Calculated properties

We ran HSE06+SOC on Bi substituting for Te in Ba6S5Te (space group C2/m) (1 in 4) (remark: doubtful: differences from other cells or methods may come from unequal k-meshes, smearings or other settings) and found that its largest atomic spin magnetic moment is 0.143 μB.

We ran HSEsol on a (010) slab of MnAlB (manganese aluminum boride) (space group C2/m, monoclinic) (film 4.4 angstroms in thickness) and found that its largest atomic spin magnetic moment is 3.247 μB.

When CoO6Pb2W (space group C2/m) is calculated with SOGGA (remark: not the ground state), the largest atomic spin magnetic moment is 2.597 μB.

In experiments on MnWO4 (wolframite, monoclinic P2/c), the ordered moment is 4.5 μB (for Mn, 9 K, neutron diffraction). We ran optPBE-vdW on MnWO4 (space group Cmcm) (remark: not the ground state) and found that its largest atomic spin magnetic moment is 4.466 μB.

We ran hybrid DFT (HSE06) on TaCrP (tantalum chromium phosphide) (space group P31m, trigonal) (remark: doubtful: the run may have ended in a false, metastable or unconverged electronic or spin state) and found that its largest atomic spin magnetic moment is 0.044 μB.

When KPrS$_2$ (potassium praseodymium sulfide) (space group R$\bar{3}$m, rhombohedral) is calculated with HSEsol, the largest atomic spin magnetic moment is 2.022 μB.

We ran MS0 on Y3RuO7 (space group C2221) (remark: not the ground state) and found that its largest atomic spin magnetic moment is 2.085 μB.

When Y$_2$Co$_{12}$P$_7$ (yttrium cobalt phosphide) (space group P$\bar{6}$, hexagonal) is calculated with hybrid DFT (HSE06), the largest atomic spin magnetic moment is 1.545 μB.

We ran DFT (PBEsol) on Cs$_2$LiMnH$_6$ (cesium lithium manganese hydride) (space group P$\bar{3}$, trigonal) and found that its largest atomic spin magnetic moment is 2.051 μB.

When neutral $\mathrm{K_{i}}$ in CsKO (cesium potassium oxide) (space group C2/m, monoclinic) (36-atom simulation cell) is calculated with DFT (r2SCAN), the largest atomic spin magnetic moment is 0.025 μB.

We ran DFT (r2SCAN) on LiVPO5 (space group Pnma) and found that its largest atomic spin magnetic moment is 1.014 μB.

We ran DFT (r2SCAN) on $\mathrm{Zr_{Al}}$ (site 2 of 2) in CaAl$_2$O$_4$ (calcium aluminum oxide) (space group P2$_1$/m, monoclinic) (substituted fraction x = 1/8) (remark: doubtful: differences from other cells or methods may come from unequal k-meshes, smearings or other settings) and found that its largest atomic spin magnetic moment is 0.327 μB.

We ran r²SCAN+rVV10 on neutral $\mathrm{V_{O}}$ (site 6 of 8) in Na$_2$Te$_3$Mo$_3$O$_{16}$ (space group C2, monoclinic) (24-atom simulation cell) (remark: doubtful: the result may have an error that comes from the set-up or the analysis) and found that its largest atomic spin magnetic moment is 0.479 μB.

When TiMnO$_4$ (titanium manganese oxide) (space group Cccm, orthorhombic) is calculated with DFT (r2SCAN), the largest atomic spin magnetic moment is 2.605 μB.

As measured, HoRu2Si2 (I4/mmm) has an ordered moment of 9.25 μB (for Ho). We ran DFT (PBEsol) on HoRu2Si2 (space group I4/mmm) and found that its largest atomic spin magnetic moment is 3.685 μB.

When α-CuI$_2$O$_6$ is calculated with HLE16, the largest atomic spin magnetic moment is 0.505 μB.

We ran r²SCAN+D3(BJ) on Ge substituting for O (site 5 of 5) in beta-V2O5 (space group P21/m) (1 in 20) (remark: doubtful: differences from other cells or methods may come from unequal k-meshes, smearings or other settings) and found that its largest atomic spin magnetic moment is 0.831 μB.

When a (001) slab of ThCrS$_3$ (thorium chromium sulfide) (space group Pnma, orthorhombic) (film 8.8 angstroms in thickness) is calculated with HISS (remark: not the ground state), the largest atomic spin magnetic moment is 3.442 μB.

We ran DFT (PBEsol) on ReOCl$_4$ (space group I4, tetragonal) and found that its largest atomic spin magnetic moment is 0.699 μB.

When Cu$_4$MnHgGe$_2$Te$_8$ (space group Amm2, orthorhombic) is calculated with hybrid DFT (HSE06), the largest atomic spin magnetic moment is 4.474 μB.

When a (10$\bar{1}$0) slab of AuCoS$_2$ (gold cobalt sulfide) (space group R$\bar{3}$m, rhombohedral) (film 3.8 angstroms in thickness) is calculated with hybrid DFT (HSE06), the largest atomic spin magnetic moment is 1.206 μB.

We ran DFT (r2SCAN) on $\mathrm{P_{B}}$ in Mg$_3$BN$_3$ (space group P4/mmm, tetragonal) (substituted fraction x = 1/8) and found that its largest atomic spin magnetic moment is 0.133 μB.

When neutral $\mathrm{Rb_{i}}$ in RbGeSbBr$_6$ (space group P312, trigonal) (27-atom simulation cell) is calculated with DFT (PBEsol) (remark: doubtful: the cell's symmetry or starting geometry may have kept it from a lower structure), the largest atomic spin magnetic moment is 0.376 μB.

We ran HISS on the (11-20) surface of CuO2Br (space group R-3m) (4.7 Å film) and found that its largest atomic spin magnetic moment is 0.935 μB.

When CdMnBr$_4$ (cadmium manganese bromide) (space group R$\bar{3}$m, rhombohedral) is calculated with r²SCAN+rVV10, the largest atomic spin magnetic moment is 4.527 μB.

When CaMn$_2$NAs (space group Cmcm, orthorhombic) is calculated with r²SCAN+rVV10, the largest atomic spin magnetic moment is 3.305 μB.

When a neutral Ti vacancy (site 2 of 2) in HfTi2SiO8 (space group Imm2) (48-atom cell) is calculated with r²SCAN+D3(BJ) (remark: doubtful: the cell's symmetry or starting geometry may have kept it from a lower structure), the largest atomic spin magnetic moment is 0.568 μB.

When a (10$\bar{1}$1) slab of MgCrO$_3$ (magnesium chromium oxide) (space group R$\bar{3}$, rhombohedral) (film 8.2 angstroms in thickness) is calculated with DFT (r2SCAN), the largest atomic spin magnetic moment is 2.289 μB.

In the lab, Fe2O3 (α, corundum, R-3c) shows an ordered moment of 5 μB (for Fe). When Rh2O3(II)-type Fe$_2$O$_3$ (space group Pbcn, orthorhombic) is calculated with TASK, the largest atomic spin magnetic moment is 4.272 μB.

When neutral $\mathrm{Vac_{Mo}}$ (site 1 of 2) in Mo$_3$VTe$_8$ (molybdenum vanadium telluride) (space group P$\bar{6}$m2, hexagonal) (36-atom simulation cell) is calculated with SOGGA, the largest atomic spin magnetic moment is 0.907 μB.

When As substituting for Se in Cs2CaSe2 (space group C2/c) (1 in 12) is calculated with hybrid DFT (HSE06) (remark: doubtful: two programs disagree under PBEsol), the largest atomic spin magnetic moment is 0.564 μB.

We ran PBEsol+U on $\mathrm{In_{Cu}}$ in CuBC$_4$N$_4$ (space group P$\bar{4}$3m, cubic) (substituted fraction x = 1/4) (remark: doubtful: the result may have an error that comes from the set-up or the analysis) and found that its largest atomic spin magnetic moment is 0.117 μB.